Calculated properties

With SevenNet-0 (machine-learned potential), we obtain for Mg4SnSiO8 (F-43m) a bulk modulus B of 144 GPa.
Calculations on B2 CuTi (Pm-3m) with PBE (remark: doubtful) yield a bulk modulus B of 128 GPa.
Calculations on ZrPtSi2 (zirconium platinum silicide) (Pmn21) with PET-OMAD-S (machine-learned potential) yield a bulk modulus B of 162 GPa.
In the lab, ZrS2 (P-3m1) shows a bulk modulus of 32.7 GPa (powder, synchrotron XRD without pressure medium). Calculations on ZrS2 (zirconium disulphide) (P-3m1) (under 3 GPa pressure) with PBE+D3(BJ) yield a bulk modulus B of 61 GPa.